coesite (SiO2) (space group C2/c) (+1.2% biaxial strain in the (100) plane) was studied in HSE, where its calculated direct band gap equals 7.747 eV. Experiment gives unstrained SiO2 (P42/mnm) an optical gap of 8.75 eV (single crystal, 290 K, optical absorption threshold).
Lu3S4 (space group C2/m) was studied in GGA-PBEsol, where its electronic density of states near the Fermi level (within about 0.4 eV) equals 0.223 states/eV per atom, its shear modulus (VRH average) equals 45.74 GPa, its Hill-averaged Young's modulus equals 111.1 GPa, its highest Γ-point phonon frequency of the simulation cell equals 342.0 1/cm, its Poisson's ratio ν_H in the Hill approximation equals 0.214 and its speed of sound (longitudinal, polycrystalline) equals 4.186 km s⁻¹.
cubic HgO₂ (space group Pa3̄, #205) was studied in r²SCAN (remark: without LO-TO splitting), where its highest-frequency Γ mode without LO–TO splitting equals 810 1/cm.
tetragonal FrRbNa₂OBr₂ (space group I4mm, #107) was studied in LDA, where its m_e* equals 0.28 m_e.
monoclinic Cu₂MgGeSSe₃ (space group Cm, #8) (under 2 GPa pressure) was studied in r²SCAN, where its V/N equals 21.1 A^3/atom.
Within SevenNet-0 (machine-learned potential), Sn2Si3Ge3 (space group Pm) (+2% uniaxial strain along [001], other dimensions held) (remark: without LO-TO splitting) is found to have a highest-frequency Γ mode without LO–TO splitting of 335 1/cm.
Within MACE-MPA-0 (machine-learned potential), orthorhombic Mn₆GaSn₂Si₃ (space group Cmmm, #65) is found to have a softest optical mode frequency at q = 0 (negative if unstable) of 62.48 1/cm.
Within r²SCAN, rhombohedral Pb₃SnSTe₃ (space group R3m, #160) (uniaxial [0001] strain of +2%, laterally clamped) is found to have a strain energy per atom of 1.040 meV/atom and a uniaxial normal stress (compression negative) of 0.595 GPa.